Simulation summary

## PdAu3Sn6 [P3m1], -2.4% biaxial strain in the (0001) plane, other dimensions held
r²SCAN results
energy relative to the unstrained cell: 16.83 meV/atom
mean in-plane stress, positive in tension: -5.018 GPa

## Ge6SSe4Te [P3m1]
PET-OMat-S (machine-learned potential) results
volume: 24.2 Å³/atom

## AgIn2Pt3 [P4/mmm]
PBEsol results
density of states within about 0.2 eV of the Fermi level: 0.393 states/eV per atom
shear modulus (Hill average): 35.95 GPa
Young's modulus (Hill average): 100.9 GPa
elastic constant C11: 193.8 GPa
elastic constant C12: 157.7 GPa
elastic constant C13: 162.2 GPa

## CoNb5W4 [P4/mmm], -1.5% biaxial strain in the (100) plane
PBEsol results
remark: not the ground state; doubtful
volume: 15.7 Å³/atom

## Ge2S3 [R-3]
MACE-MPA-0 (machine-learned potential) results
remark: doubtful: it includes the strain energy of another functional's geometry
energy of formation: -0.13 eV/atom

## SrPt4Sb6 [C2/c]
r²SCAN results
mean distance from the Sb site to its 4 nearest neighbours: 2.698 Å

## Cu6Fe2S8Sn [P-4m2], +3% biaxial strain in the (001) plane
r²SCAN results
remark: not the ground state
strain normal to the (001) plane: -3.396 %

## CoLaNi4 [Cmmm]
r²SCAN results
net moment: 0.50 μB/atom

## WNb6 [I4/mmm]
PET-OMat-S (machine-learned potential) results
energy of formation: 0.00 eV/atom

## Al2GeMn [Cmcm], +3% biaxial strain in the (010) plane
SCAN+rVV10 results
net moment: 0.14 μB/atom

## Ni3Rh5 [Cmmm], on the lattice of Cu5Ni3
r²SCAN results
mean distance to the nearest neighbour: 2.474 Å
mean distance from the Rh site to its 12 nearest neighbours: 2.501 Å

## palladium(II) bromide (PdBr2) [Pa-3]
PET-OMat-S (machine-learned potential) results
shear modulus (Hill average): 6.29 GPa
Young's modulus (Hill average): 18.22 GPa
elastic constant C11: 63.49 GPa
elastic constant C12: 57.30 GPa
elastic constant C44: 10.07 GPa
Poisson's ratio (Hill average): 0.449

## AlSr3 [P4/mmm]
LDA results
density of states within about 0.2 eV of the Fermi level: 0.946 states/eV per atom
mean Fermi velocity: 3.005 10⁵ m/s

## N4Sc3W [P2/c]
LDA results
density of states within about 0.4 eV of the Fermi level: 0.190 states/eV per atom

## Br3FeH4N [P63]
r²SCAN results
energy of formation: -0.69 eV/atom

## BaCaCuGe3Zn4 [P-4m2], +3% biaxial strain in the (001) plane
r²SCAN+SOC results
density of states within about 0.4 eV of the Fermi level: 0.324 states/eV per atom

## iron(II) fluoride (FeF2) [I4/mmm]
r²SCAN results
largest spin moment on one atom: 3.573 μB
experimental value: FeF2 (P42/mnm): ordered moment 4 μB (for Fe, 23 K)

## BaAuCdGe2 [I-4m2]
LDA+SOC results
computed band gap: 0.00 eV

## CuGa3Y2Zn4 [P-4m2], -1% biaxial strain in the (100) plane
PBEsol results
energy relative to the unstrained cell: 2.079 meV/atom
mean in-plane stress, positive in tension: -1.892 GPa

## AgF4La [P4/mmm]
TASK results
remark: doubtful
hole mass (harmonic mean over directions): 8.363 m_e

## CuAgGa2Se4 [Aem2]
PET-OMAD-S (machine-learned potential) results
bulk modulus: 60 GPa

## antiperovskite InLa3N [Pm-3m], +4.5% biaxial strain in the (001) plane
r²SCAN results
lowest optical phonon at the zone centre (negative if imaginary): 65.30 cm⁻¹

## RbSc2Te4Tl [P-6m2]
HSEsol results
computed band gap: 1.10 eV

## AlMg2Zn [Amm2]
SOGGA results
energy of formation: -0.01 eV/atom

## C4H6I2N2Zn [Cmcm], at 0.5 GPa
sX-LDA results
computed smallest direct gap: 4.628 eV

## HfN4VZr2 [Cm], -1.5% uniaxial strain along [100]
HISS results
largest spin moment on one atom: 2.014 μB

## ordered HgSe0.75S0.25 [P-1]
LDA results
computed band gap: 0.84 eV

## Ca2MgSe7Si2 [P-421m]
SevenNet-l3i5 (machine-learned potential) results
elastic constant C11: 37.17 GPa
elastic constant C12: 17.78 GPa
elastic constant C13: 7.03 GPa
elastic constant C33: 51.50 GPa
elastic constant C44: -0.29 GPa

## Cu4MnPd3 [Immm]
LDA results
net moment: 0.54 μB/atom

## AlGeTe3 [P-31m]
AK13 results
mean electron mass: 0.37 m_e

## A15 GeV3, +1.5% uniaxial strain along [110]
HSE06 results
remark: doubtful: the cells may differ in a second way, such as a distortion that only some of them made, so their differences needn't come from the stated change
volume: 13.2 Å³/atom
experimental value: unstrained GeV3 (Pm-3n): volume 13.61 Å³/atom (diffraction)

## M-niobium pentoxide
r²SCAN+SOC results
computed smallest direct gap: 2.412 eV
experimental value: Nb2O5 (orthorhombic T-phase, Pbam): band gap 3.42 eV (powder, UV-vis spectroscopy)